Computed values

SevenNet-0 (machine-learned potential) run on nickel vanadium silicide (NiV2Si2) in P4/mbm finished: formation energy per atom = -0.6 eV per atom
MACE-MPA-0 (machine-learned potential) run on titanium palladium silicide (TiPdSi) in Pnma finished: arithmetic mean of the Voigt and Reuss shear moduli = 78.00 GPa, E_Hill = 201.6 GPa, ν_H = 0.292, longitudinal wave speed c_L in a polycrystal = 6.260 km/s, polycrystalline shear wave velocity = 3.391 km/s, elastic Debye temperature θ_D = 458.0 K
DFT-PBEsol run on KCdCO3F in P-6m2 finished: effective mass of electrons = 0.41 m_0
rev-vdW-DF2 run on tin platinum oxide (SnPt2O6) in C2/m (remark: doubtful) finished: effective mass of electrons = 1.00 m_0
DFT-HSE06 run on magnesium indium tin antimonide (MgInSnSb) in P4mm, +1.5% uniaxial deformation along [001] finished: calculated band gap = 0.0 eV
PBEsol+D3(BJ) run on zinc aluminum sulfide (ZnAl2S4) in P-3m1 (remark: doubtful: it includes the strain energy of another functional's geometry) finished: formation energy per atom = -1.0 eV per atom
evGW0@PBEsol run on B3Sb2As in P3m1 finished: calculated direct gap E_g,dir = 1.773 eV
DFT-PBEsol run on intermetallic FeCo3Al2 in P4/mmm, +1% uniaxial deformation along [001] finished: volume = 11 Å^3/atom
DFT-PBEsol run on TiSi2 in P6422 finished: elastic stiffness c33 = 418.9 GPa, elastic stiffness c44 = 89.75 GPa, ν_H = 0.186, longitudinal wave speed c_L in a polycrystal = 8.771 km/s, polycrystalline shear wave velocity = 5.447 km/s, elastic Debye temperature θ_D = 744.0 K [experiment: TiSi2 (Fddd): Poisson's ratio = 0.24, longitudinal speed of sound = 8.63 km/s (at room temperature, from the elastic constants, on a single crystal), transverse speed of sound = 5.345 km/s (single crystal, Hill average of Nakamura's measured single-crystal elastic constants), Debye temperature = 662 K (single crystal, calorimetric, T^3 term of the specific heat)]
EAM (force field) run on intermetallic TaMo in Pm-3m (remark: without LO-TO splitting) finished: maximum zone-center phonon frequency (no LO-TO splitting) = 174 1/cm
MN12-L run on magnesium tungsten nitride (MgWN2) in P63/mmc, ε_biax = -1% in the (0001) plane finished: directional harmonic mean hole mass ⟨1/m_h*⟩⁻¹ = 0.375 m_0
DFT-r2SCAN run on Hg6SSe2Te3 in Pmm2 finished: volume = 32 Å^3/atom